An atomically thin sheet of MoS$_{2}$ (molybdenum disulfide) was studied in PBE, where its calculated E$_{g}$ (direct) equals 1.685 eV.
InGaN2 (P-4m2) (+2% uniaxial strain along [100], other dimensions held) was studied in PBE (remark: doubtful: the gap is so narrow that the bands may be crossed or inverted), where its calculated E$_{g}$ (direct) equals 0.092 eV. Experimentally, In0.5Ga0.5N (alloy, wurtzite, P63mc) has a band gap of 1.75 eV (film, 295 K, optical absorption).
Within r2SCAN, cubic BaCl2 (Fm-3m) is found to have a calculated E$_{g}$ (direct) of 6.041 eV.
Within PBEsol, Hf$_{3}$ZrO$_{8}$ (Pmm2, #25) ((100)-plane biaxial strain: +0.75%) is found to have a calculated E$_{g}$ (direct) of 4.445 eV.
Within HSE06, Cs3YBr6 (Fm-3m) is found to have a calculated E$_{g}$ (direct) of 5.142 eV.
BaGa$_{2}$As$_{2}$ (P2$_{1}$/c, #14) (under biaxial strain of +2.4% in the (001) plane, other dimensions fixed) was studied in PBE, where its calculated E$_{g}$ (direct) equals 1.210 eV.
LuTaO4 (P-4m2) (at 9 GPa) was studied in PBE0@PBE, where its calculated E$_{g}$ (direct) equals 5.822 eV.
Within LDA, SrPbZrTiO$_{6}$ (Pmm2, #25) (+3% strain applied along the [001] axis) is found to have a calculated E$_{g}$ (direct) of 2.740 eV.
chalcopyrite-type zinc germanium phosphide (+1.5% [001] uniaxial strain, lateral dimensions fixed) was studied in HSE06@PBE, where its calculated E$_{g}$ (direct) equals 2.168 eV. Experimentally, unstrained ZnGeP2 (chalcopyrite, I-42d) has a smallest direct gap of 2.37 eV (298 K).
GeSi$_{2}$ (P3m1, #156) (-1% strain applied along the [0001] axis) was studied in GW (G0W0@PBE), where its calculated E$_{g}$ (direct) equals 1.578 eV.
Within HSE03, K$_{2}$NaAlF$_{6}$ (dipotassium sodium hexafluoroaluminate) (Fm-3m, #225) ((111)-plane biaxial strain: +2%) is found to have a calculated E$_{g}$ (direct) of 8.896 eV.
Sr$_{2}$GaTaO$_{6}$ (strontium gallium tantalate) (I4/m, #87) was studied in WC, where its calculated E$_{g}$ (direct) equals 4.146 eV.
MgSiN2 (P3m1) (+1.5% biaxial strain in the (0001) plane) was studied in GW (G0W0@PBE), where its calculated E$_{g}$ (direct) equals 2.562 eV. Measurements on MgSiN2 (Pna21) find a smallest direct gap of 6.35 eV (film, optical transmittance).
PbFCl-type SrFCl was studied in r2SCAN, where its calculated E$_{g}$ (direct) equals 6.509 eV.
Within GW (G0W0@PBEsol), Na3As-type sodium antimonide is found to have a calculated E$_{g}$ (direct) of 0.994 eV. Experiment gives it a band gap of 1.1 eV (α).
HfSiO4 (P2) was studied in LAK, where its calculated E$_{g}$ (direct) equals 4.965 eV.
Within PBE+D3(BJ), In3GaSe4 (P3m1) is found to have a calculated E$_{g}$ (direct) of 0.323 eV.
Within GW (G0W0@PBE), SnGeS$_{4}$ (P-3m1, #164) ([11-20]–[0001] shear strain: +3.38%) is found to have a calculated E$_{g}$ (direct) of 1.698 eV.
half-Heusler TiPtGe (F-43m, #216) was studied in B3LYP, where its calculated E$_{g}$ (direct) equals 2.961 eV.
RbAuBr$_{3}$ (C2/m, #12) was studied in HSE06, where its calculated E$_{g}$ (direct) equals 1.341 eV.
Within LDA (VWN), SnGeSeTe (Pmn2$_{1}$, #31) (+1.5% strain applied along the [100] axis) is found to have a calculated E$_{g}$ (direct) of 0.445 eV.
Within PBEsol, an atomically thin sheet of GaTe (gallium telluride) (uniaxial strain of +1.5% parallel to the shortest primitive vector, no Poisson relaxation) is found to have a calculated E$_{g}$ (direct) of 1.815 eV.
Na2HgGeO4 (Pmm2) (at 4.5 GPa) was studied in SCAN (remark: doubtful: the gap is so narrow that the bands may be crossed or inverted), where its calculated E$_{g}$ (direct) equals 0.142 eV.
Within WC, BaClBr (P4/nmm, #129) is found to have a calculated E$_{g}$ (direct) of 4.295 eV.